Simulation summary

r2SCAN+rVV10 gives TaV2Rh3Ni6 in C2/m a volume per atom of 12 Å³ per atom. hybrid DFT (HSE06) gives Sc4CoRh5Sn4 in Pm, No. 6 a volume per atom of 18 Å³ per atom. DFT (r2SCAN) predicts that CdBe2SeS2 in Cc, No. 9 has a volume per atom of 18 Å³ per atom. r2SCAN+rVV10 gives Rh3Co4 in R-3m, No. 166 a volume per atom of 12 Å³ per atom. DFT (LDA) predicts that chalcopyrite ZnGeAs2 in I-42d has a volume per atom of 22 Å³ per atom. Experimentally, it has a volume of 22.40 Å³/atom (diffraction). hybrid DFT (HSE06) gives BaPbAlBiO6 in F-43m, No. 216 a volume per atom of 13 Å³ per atom. DFT-PBEsol gives Li2AlBSe4 in C2, No. 5 (remark: doubtful: it relaxed to a cell whose proportions differ from the given one's by over 8%) a volume per atom of 20 Å³ per atom. DFT-PBEsol gives Co6Pd in I4/mmm, No. 139 a volume per atom of 11 Å³ per atom. DFT (r2SCAN) gives Ta2WMo3N4 in P4mm, No. 99 a volume per atom of 11 Å³ per atom. PET-MAD-S 1.6 (machine-learned potential) gives Mg2Zn3SSe4 in P1 a volume per atom of 23 Å³ per atom. DFT-PBEsol gives Cd4S3Se in Cm, No. 8 a volume per atom of 25 Å³ per atom. PET-MAD-S 1.6+D3(BJ) (machine-learned potential) predicts that ScPoBr in Pmmn has a volume per atom of 31 Å³ per atom.